Crystal; Space group; Case; Method; Result; observed
monoclinic ordered Zr₀.₅Ti₀.₅Se₂; P2/m; -3% biaxial strain in the (001) plane; HSE06+D3(BJ); atomic volume 21 Å^3/atom; unstrained Zr0.5Ti0.5Se2 (P2/m): volume 23.13 Å³/atom (diffraction)
AgCuIn; I4/mmm; -; GGA-PBEsol; density of states N(E) averaged over approximately EF ± 0.2 eV 0.399 states/eV per atom; -
Cd6TiO8; Fm-3m; at 2 GPa; HSE; "cell parameter a 9.285 Å; density ρ 7.055 g/cm³; average nearest-neighbor distance ⟨dNN⟩ 2.164 Å"; -
rhombohedral Fe₂O₄Yb; R-3m; -; CHGNet 0.3.0 (machine-learned potential); atomic volume 13 Å^3/atom; volume 12.33 Å³/atom (diffraction)
monoclinic O₉Pb₃Ti₂Zr; Cm; -; HSE; computed band gap 3.4 eV; -
hexagonal Se₄W₃; P6₃/m; -; MN15-L; computed band gap 0.0 eV; -
AgCu; P4/mmm; -2% uniaxial strain along [100]; r²SCAN; "strain energy 1.630 meV atom⁻¹; uniaxial normal stress (compression negative) -1.911 GPa"; -
rhombohedral AgCo₂Sb₄; R-3m; -; GGA-PBEsol; lowest zone-centre optic mode frequency (negative when imaginary) 70.99 cm^-1; -
orthorhombic F₄Nb₃O₈V; Pmm2; -; HSE; computed band gap 3.2 eV; -
cubic perovskite BaNbO₃; Pm-3m; at 12 GPa; GGA-PBEsol; density of states N(E) averaged over approximately EF ± 0.2 eV 0.226 states/eV per atom; -
orthorhombic CrPRu; Pnma; -; r2SCANh; net spin moment 0.0 μ_B/atom; -
rhombohedral ordered In₀.₄Al₀.₆As₀.₂P₀.₈; R3m; +1.6% biaxial strain in the (0001) plane, other dimensions held; GGA-PBEsol; effective mass of electrons 0.36 mₑ; -
tetragonal Hf₂InV; P4/mmm; +0.5% biaxial strain in the (001) plane; r²SCAN; atomic volume 20 Å^3/atom; -
chalcopyrite CdSiAs2; I-42d; +1% uniaxial strain along [001]; GLLB-SC; computed band gap 1.3 eV; unstrained CdSiAs2 (chalcopyrite, I-42d): band gap 1.6 eV (298 K)
orthorhombic AsCsNa₂; Pmmn; -; r²SCAN; reciprocal of the direction-averaged inverse hole effective mass 1.123 mₑ; -
PbSn2ZnS4; P2/m; -; PET-OMat-S (machine-learned potential); formation energy per atom -0.4 eV/atom; -